Computed values

At the DFT-r2SCAN level, Lu$_{2}$TeSeH$_{2}$ in P$\bar{6}$m2, no. 187 (1 + 1 superlattice) shows an electron band mass of 0.24 m₀.

At the AM05 level, NaSnAlF$_{6}$ in P1, no. 1 shows an electron band mass of 0.79 m₀.

At the r2SCAN+rVV10 level, Al$_{2}$Se$_{3}$ in Cc, no. 9 (+1% biaxial strain in the (001) plane) shows a calculated minimum direct band gap of 2.516 eV. Measurements on unstrained Al2Se3 (Cc) find a band gap of 3.1 eV.

At the DFT-HSE06 level, Al$_{3}$BP$_{4}$ in P$\bar{4}$m2, no. 115 (on the lattice of Ga3BP4) shows a calculated minimum direct band gap of 1.684 eV.

According to r2SCAN+D3(BJ), Ag$_{2}$AuAsSe$_{4}$ in I$\bar{4}$, no. 82 has a volume of 25.5 A^3/atom.

At the vdW-DF3-opt1 level, Nb$_{4}$AlSiC$_{2}$ in P$\bar{6}$m2, no. 187 (remark: doubtful: it includes the strain energy of another functional's geometry) shows a formation enthalpy of -0.61 eV/atom.

According to DFT-r2SCAN, Li$_{3}$Tl$_{2}$Br$_{5}$ in C2/m, no. 12 (+1% biaxial strain in the (001) plane, other dimensions held) (remark: without LO-TO splitting) has a highest phonon wavenumber at q = 0 (without LO–TO splitting) of 336 cm^-1.

At the r2SCAN+D3(BJ)-ATM level, NbOClBr2 in C2 (-2.4% uniaxial strain along [100]) shows a strain energy of 1.033 meV atom⁻¹ and a σ (uniaxial, tension positive) of -0.568 GPa.

According to PBEsol+D3(BJ), In1 K1 Se4 Zn2 in #23 (remark: doubtful: it includes the strain energy of another functional's geometry) has a formation enthalpy of -0.54 eV/atom.

According to v2-sregTM, CrIr$_{3}$ in Pm$\bar{3}$m, no. 221 (+1.5% biaxial strain in the (110) plane) has a net magnetic moment μ of 0.33 Bohr magnetons per atom.

According to vdW-DF3-opt2, TlHF$_{2}$ in R$\bar{3}$m, no. 166 (+0.5% uniaxial strain along [0001]) has a strain energy of 0.017 meV atom⁻¹ and a σ (uniaxial, tension positive) of 0.074 GPa.

At the DFT-r2SCAN level, Cd$_{7}$S$_{4}$TeSe$_{2}$ in Cm, no. 8 shows a formation enthalpy of -0.76 eV/atom.